Computed values

## Ir₂U [Fd3̄m]
r2SCAN results
net moment: 0.69 μB/atom

## Zn₃In₃Si₂TaO₁₄ [P321]
r2SCAN results
mean electron mass: 0.35 m_e

## Al₇Cu₂Pt₅ [Cmmm]
r2SCAN results
lattice constant a: 4.112 Å
lattice constant b: 28.80 Å
lattice constant c: 3.307 Å
density: 10.95 g/cm³
mean distance to the nearest neighbour: 2.617 Å
shortest distance from Cu to its first shell of neighbours: 2.603 Å

## Cu3Au-type Pt₃Ti, ε_[110] = -3%, uniaxial
r2SCAN results
density: 17.62 g/cm³
mean distance to the nearest neighbour: 2.692 Å
shortest distance from Pt to its first shell of neighbours: 2.692 Å
longest distance from Pt to its first shell of neighbours: 2.784 Å
mean transverse strain: 0.871 %

## WFe₅Si₄ [P4/mmm]
PET-OMat-S (machine-learned potential) results
volume: 11.0 Å³/atom

## iron antimonate (FeSbO₄) [I4₁md], +2.4% (001) biaxial strain
AM05+U results
net moment: 0.00 μB/atom

## thoreaulite (SnTa₂O₆), (010) plane strained biaxially by -4.5%, remaining dimensions unchanged
HSE06 results
calculated smallest direct gap: 2.795 eV
hole mass (harmonic mean over directions): 0.877 m_e
mean in-plane stress, positive in tension: -14.99 GPa

## C12H12N2Te2 [P-1], at 3 GPa
HSE06+D3 results
calculated band gap: 1.95 eV

## FeMnGe₂ [P4/mmm], -1.5% (100) biaxial strain
MACE-MPA-0 (machine-learned potential) results
energy relative to the unstrained cell: 2.808 meV/atom
mean in-plane stress, positive in tension: -2.542 GPa

## ZrMnGe [I4/mmm], +1.5% uniaxial strain along [001]
PBEsol results
net moment: 0.60 μB/atom

## OsKCsO₄ [I4̄]
MACE-MPA-0 (machine-learned potential) results
bulk modulus: 18 GPa

## BiSnIn₂Au [P3m1], -1.5% (0001) biaxial strain
SCAN+rVV10 results
density of states within about 0.2 eV of the Fermi level: 0.478 states/eV per atom
energy relative to the unstrained cell: 2.720 meV/atom
mean in-plane stress, positive in tension: -0.806 GPa

## cubic perovskite cesium magnesium fluoride, relaxed from Pm-3m
AFQMC results
bulk modulus: 70 GPa

## Hg₃S₂Se [P6₃mc], +2% (0001) biaxial strain
LDA results
energy relative to the unstrained cell: 5.285 meV/atom
mean in-plane stress, positive in tension: 1.636 GPa

## cubic CaSiO3 perovskite [Pm-3m]
N12 results
hole mass (harmonic mean over directions): 0.916 m_e

## SRO (SrRuO₃) [P6₃mc], 5 GPa
r2SCAN results
volume: 12.8 Å³/atom
experiment: SrRuO3 (Pnma) at ambient pressure: volume 12.08 Å³/atom (diffraction)

## Mo₂S₂SeTe [P3m1], -2% (0001) biaxial strain
r²SCAN+rVV10 results
hole mass (harmonic mean over directions): 1.276 m_e
energy relative to the unstrained cell: 12.75 meV/atom
mean in-plane stress, positive in tension: -5.028 GPa

## Ga₃Co₄Ge [R3̄m], using the Co₄Ga₃Sn cell parameters
HSE06 results
net moment: 0.54 μB/atom

## SnSc₅ZrAl [Amm2]
MACE-MPA-0 (machine-learned potential) results
energy of formation: -0.35 eV/atom

## C₁₀H₁₈Br₂N₄Se₂Sn [P1̄]
HSE06+D3(BJ) results
remark: doubtful
hole mass (harmonic mean over directions): 2.922 m_e

## VWTa₂S₈ [Imm2]
TM results
density of states within about 0.4 eV of the Fermi level: 0.538 states/eV per atom

## TaSrO₂ [C2/m], using the CaTaO₂ cell parameters
HSE06 results
calculated band gap: 0.00 eV

## Mg₂BaP₂O₈ [P3̄]
SevenNet-0 (machine-learned potential) results
remark: without LO-TO splitting
top optical phonon: 1136 cm-1

## Pt₄NbSe₈Te₂ [P3m1], 0.5 GPa
rVV10 results
volume: 23.0 Å³/atom

## krypton (Kr) [Im3̄m]
rVV10 results
volume: 42.7 Å³/atom

## MgBi2Te4 [R-3m]
r²SCAN+D3(BJ) results
bulk modulus: 33 GPa

## La2GeBr2 [P-3m1]
vdW-DF-C09 results
shear modulus (Hill average): 17.33 GPa
Young's modulus (Hill average): 44.17 GPa
elastic constant C11: 72.86 GPa
elastic constant C12: 27.36 GPa
elastic constant C13: 22.47 GPa

## WSc₆O₁₂ [R3̄], ε_[11̄00] = -1%, uniaxial
MACE-MPA-0 (machine-learned potential) results
energy relative to the unstrained cell: 0.655 meV/atom
uniaxial stress, positive in tension: -1.772 GPa

## TiSr₄GeO₈ [Cmmm]
MACE-MPA-0 (machine-learned potential) results
shear modulus (Hill average): 73.00 GPa
Young's modulus (Hill average): 183.0 GPa
Poisson's ratio (Hill average): 0.253
longitudinal speed of sound in a polycrystal: 6.513 km/s
transverse speed of sound in a polycrystal: 3.744 km/s
elastic Debye temperature: 518.1 K

## iridium mononitride (IrN) [F4̄3m]
optB88-vdW results
density of states within about 0.2 eV of the Fermi level: 0.627 states/eV per atom
mean Fermi velocity: 5.570 10⁵ m/s

## HfBaAsPO₈ [Cm]
HSE06 results
calculated band gap: 6.51 eV

## WZr₄C₄ [I4/m]
PET-OMat-S (machine-learned potential) results
volume: 13.6 Å³/atom